## Ga2Sr5 (No. 15)
PBEsol results
formation energy per atom: -0.2 eV atom⁻¹

## Mg4ZnSSe4 (P1)
SevenNet-l3i5 (machine-learned potential) results
formation energy per atom: -1.2 eV atom⁻¹

## RuNi8 (I4/mmm)
PET-OMat-S (machine-learned potential) results
formation energy per atom: 0.1 eV atom⁻¹

## AlGa2InO6 (No. 144)
r2SCAN+D3(BJ) results
remark: doubtful: it includes the strain energy of another functional's geometry
formation energy per atom: -2.1 eV atom⁻¹

## GeSi5V2W (No. 5)
PBEsol results
formation energy per atom: -0.5 eV atom⁻¹

## C4MoNbTi2 (No. 166)
PET-OMAD-S (machine-learned potential) results
formation energy per atom: -0.7 eV atom⁻¹

## Ag6GeSiTe8 (No. 6)
r2SCAN results
formation energy per atom: -0.1 eV atom⁻¹

## IrTiV2 (No. 40)
r2SCAN results
formation energy per atom: -0.6 eV atom⁻¹

## O2S2Sb4SeTe (No. 8)
r2SCAN results
remark: doubtful: it includes the strain energy of another functional's geometry
formation energy per atom: -0.6 eV atom⁻¹

## CeP2Rh2Y (No. 7)
r2SCAN results
formation energy per atom: -1.4 eV atom⁻¹

## IrN3Sr3 (No. 176)
r2SCAN results
formation energy per atom: -0.7 eV atom⁻¹

## Al4Ge2RhY (No. 166)
optB88-vdW results
remark: doubtful: it includes the strain energy of another functional's geometry
formation energy per atom: -0.6 eV atom⁻¹

## As3In7Sb4 (No. 160)
LDA results
remark: doubtful: it includes the strain energy of another functional's geometry
formation energy per atom: -0.1 eV atom⁻¹

## PtSbSe (Pmn21)
PBEsol results
formation energy per atom: -0.4 eV atom⁻¹

## Al2B2GaN5 (No. 44)
LAK results
remark: doubtful: it includes the strain energy of another functional's geometry
formation energy per atom: -1.0 eV atom⁻¹

## GaIrRhZn (No. 216)
LDA results
remark: doubtful: it includes the strain energy of another functional's geometry
formation energy per atom: -0.5 eV atom⁻¹

## Sb3Se4 (No. 166), two-dimensional crystal, thickness 1 layer
rVV10 results
formation energy per atom: -0.1 eV atom⁻¹

## Ba3In2Ge2 (Immm)
BEEF-vdW results
remark: doubtful: it includes the strain energy of another functional's geometry
formation energy per atom: -0.5 eV atom⁻¹

## CoNi3Pt2Ru (No. 44)
PBEsol results
formation energy per atom: 0.0 eV atom⁻¹

## Ge3In4PbTe4 (No. 6)
r2SCAN+D3(BJ) results
formation energy per atom: -0.2 eV atom⁻¹

## Al2MoTa3W2 (No. 107)
LAK results
remark: doubtful: it includes the strain energy of another functional's geometry
formation energy per atom: -0.1 eV atom⁻¹

## ordered Mg0.4Cd0.6Te (No. 44)
TM results
remark: doubtful: it includes the strain energy of another functional's geometry
formation energy per atom: -0.5 eV atom⁻¹

## TaTe6Zr2 (No. 12)
rVV10 results
formation energy per atom: -0.6 eV atom⁻¹

## CPbSn2 (No. 31)
HSE06 results
remark: doubtful: it includes the strain energy of another functional's geometry
formation energy per atom: 0.7 eV atom⁻¹

## Ag3AuSe2 (No. 155)
MS-B86bl results
remark: doubtful: it includes the strain energy of another functional's geometry
formation energy per atom: 0.0 eV atom⁻¹
observed: Ag3AuSe2 (I4132): formation enthalpy -77 kJ/mol (at 298 K, by galvanic cell measurements)

## Pt2SiY (No. 62)
r2SCAN+SOC results
formation energy per atom: -1.2 eV atom⁻¹

## Pb6Se5Te (C2/m)
GAM results
remark: doubtful: it includes the strain energy of another functional's geometry
formation energy per atom: -0.4 eV atom⁻¹

## CSiV3 (No. 62)
PET-OMAD-S (machine-learned potential) results
formation energy per atom: -0.7 eV atom⁻¹

## Hf2Nb2SeS3Te4 (P1)
rVV10 results
formation energy per atom: -0.9 eV atom⁻¹

## Ga4In2S3Te3 (No. 8), two-dimensional crystal, thickness 1 layer
MACE-MPA-0+D3(BJ) (machine-learned potential) results
formation energy per atom: -0.4 eV atom⁻¹

## Pt3S8Sn (No. 164)
r2SCAN+D3(BJ)-ATM+SOC results
formation energy per atom: -0.6 eV atom⁻¹

## BeTe2Zn (No. 8)
r2SCAN results
formation energy per atom: -0.5 eV atom⁻¹